Calculated properties

compound	space group	method	result	measured
LiP	P21/c	HSE06	calculated electronic band gap 1.49 eV	-
trigonal Ca3Mg3N4	#156	r2SCAN+rVV10	net magnetic moment μ 0.00 Bohr magnetons per atom	-
ZnAlPSe	Pmn21	r2SCAN	crystal density 3.90 g/cm3; energy relative to competing phases 13 meV atom⁻¹; cohesion energy 3.53 eV per atom	-
SrZrN2	R-3m	r2SCAN	crystal density 5.89 g/cm3; energy relative to competing phases -85 meV atom⁻¹	-
AgWF8	P21/m	r2SCAN+U	crystal density 5.41 g/cm3; energy relative to competing phases 45 meV atom⁻¹	-
Ba3(BO3)P	R3m	r2SCAN+rVV10	crystal density 4.69 g/cm3; energy relative to competing phases 59 meV atom⁻¹; cohesion energy 5.62 eV per atom	-
orthorhombic MgMnS2	#51	r2SCAN+rVV10	calculated min. direct gap 1.89 eV	-
cubic zinc thioaluminate (ZnAl2S4)	#227	r2SCAN+rVV10	crystal density 3.30 g/cm3; energy relative to competing phases -39 meV atom⁻¹; cohesion energy 4.29 eV per atom	density 3.3 g/cm³ (spinel, experimental density)
rhombohedral Mg4N2Se	#166	r2SCANh	calculated min. direct gap 1.65 eV; crystal density 3.01 g/cm3; energy relative to competing phases 197 meV atom⁻¹	-
Mo2OF4	Cmmm	r2SCAN+U	crystal density 4.20 g/cm3; energy relative to competing phases 229 meV atom⁻¹	-
fergusonite yttrium niobate	-	r2SCAN+rVV10	net magnetic moment μ 0.00 Bohr magnetons per atom	-
monoclinic Hg7O6F2	#5	r2SCAN+rVV10	volume 15.9 Å^3/atom	-
trigonal LiCrS2	#164	PBE	volume 15.6 Å^3/atom	volume 15.57 Å³/atom (diffraction)
orthorhombic KPdI4	#47	r2SCAN+rVV10	E_form -0.55 eV per atom	-
tetragonal RhTl2	#140	r2SCAN	calculated electronic band gap 0.00 eV	-
NaAgHg2F6	R3	r2SCAN	fastest elastic wave speed in any crystal direction 3.52 km/s	-